Simulation summary

At the PBEsol level, chalcopyrite CuGaS₂ (remark: doubtful: two programs disagree under PBEsol) shows a computed Eg of 0.84 eV. When it is measured, the band gap is 2.38 eV (chalcopyrite, 298 K). At the GW (G0W0@HSE06) level, BaSrCa₄O₆ in C2/m shows a computed Eg of 5.13 eV. At the HSE06 level, Li₂HfS₂Se in C2/m shows a computed Eg of 1.90 eV. At the HSE06 level, CaVSe₃ in Pnma shows a computed Eg of 0.00 eV. According to HSE06, Ga₄Al₂As₃Sb₃ in P3m1 ((0001)-plane biaxial strain: -3%) has a computed Eg of 0.53 eV. At the r²SCAN level, Ba3SrTaNbO9 in P3m1 shows a computed Eg of 3.63 eV. According to AM05, purple gold (AuAl₂) has a computed Eg of 0.00 eV. When AuAl2 (Fm-3m) is measured, the band gap is 0 eV (a metal, no gap). At the HSE06 level, Ge2Sb2Se5 in Cm (+1.5% uniaxial strain along [100], other dimensions held) (remark: doubtful: the cells may differ in a second way, such as a distortion that only some of them made, so their differences needn't come from the stated change) shows a computed Eg of 0.30 eV. At the HSE06 level, Ca₃SiO in Pnma (-2.25% strain applied along the [100] axis) shows a computed Eg of 0.58 eV. As measured, unstrained Ca3SiO (Pnma) has a band gap of 0.87 eV (powder, diffuse reflectance). At the r²SCAN level, ilmenite-type ZnTiO₃ shows a computed Eg of 3.64 eV. When it is measured, the band gap is 3.1 eV. At the PBEsol+D3 level, CaCdOS in P6₃mc (+1.5% strain applied along the [0001] axis) shows a computed Eg of 1.54 eV. At the HSE06 level, PPbF₇ in P1̄ shows a computed Eg of 7.21 eV.